First-principles data

crystal  symmetry  case  experiment  functional  remark  atomic volume [Å³ per atom]
RuV$_2$Ti  F$\bar{4}$3m, cubic  at a pressure of 6 GPa  -  mBEEF  -  13.3
MgMoSe4  C2/c  +1.5% biaxial strain in the (010) plane  -  DFT (LDA)  -  23.4
Na2AlGaS4  I-4  -  -  DFT (r2SCAN)  -  22.6
LaCO$_3$F  P$\bar{6}$2m, hexagonal  -  -  DFT-PBEsol  -  12.2
RhLiCs$_2$Cl$_6$  P$\bar{3}$m1, trigonal  -  -  vdW-DF3-opt2  -  25.9
Li2InAlSeS3  P1  -  -  vdW-DF2  -  23.7
CoSiN$_2$  P6$_3$/mmc, hexagonal  -  -  DFT (LDA)  -  9.2
chalcopyrite ZGP  -  -  volume 20.05 Å³/atom (diffraction)  DFT (r2SCAN)  -  19.9
copper(I) arsenide  Pm$\bar{3}$m, cubic  -  Cu3As (P-3c1): volume 13.48 Å³/atom (diffraction)  hybrid DFT (HSE06)  -  24.2
CTi$_2$  P$\bar{3}$m1, trigonal  -  -  TM  -  13.1
ordered Ag$_2$CdSiSe$_{0.5}$S$_{3.5}$  Pm, monoclinic  -  -  DFT-PBEsol  -  21.9
ScZrV2Bi2  I4mm  -  -  DFT-PBEsol  -  20.2
GaZn$_2$PN$_4$  I$\bar{4}$, tetragonal  (001) in-plane biaxial strain of +1%  -  DFT (LDA)  -  10.4
B2 ZrRu  -  -  volume 17.21 Å³/atom (diffraction)  DFT (LDA)  -  16.4
LiNiRhSc  F$\bar{4}$3m, cubic  -  -  vdW-DF-cx  -  13.9
Ga2AlN2Sb  Cm  -  -  DFT-PBEsol  -  15.3
ordered In$_{0.5}$Al$_{1.5}$NAs  P3m1, trigonal  at a pressure of 20 GPa  -  hybrid DFT (HSE06)  -  15.1
ScBaSiF  P4/nmm, tetragonal  -  -  DFT-PBEsol  -  24.2
SnCdSe$_2$  P4/mmm, tetragonal  -  -  DFT (r2SCAN)  -  25.0
magnesium indium telluride  P$\bar{4}$2m, tetragonal  -  -  PBEsol+D3(BJ)  -  33.1
ScNaS$_2$  P$\bar{3}$m1, trigonal  -  -  DFT (LDA)  -  19.2
MoSr$_2$H$_2$  Fmmm, orthorhombic  -  -  MACE-MPA-0 (machine-learned potential)  -  22.8
Ba2IrZnO6  Fm-3m  -  -  DFT-PBEsol  not the ground state  13.0
Zn5SeTe4  R-3m  -  -  DFT (r2SCAN)  -  22.5